Computed values

When Ga2TeSe in P3m1 (P3m1 order with 0% unlike pairs) is calculated with GW (G0W0 from r2SCAN), the computed bandgap energy is 1.58 eV. Experimentally, GaTe0.5Se0.5 (alloy, monoclinic, C2/m) has a band gap of 1.8 eV (nanostructure, photoluminescence).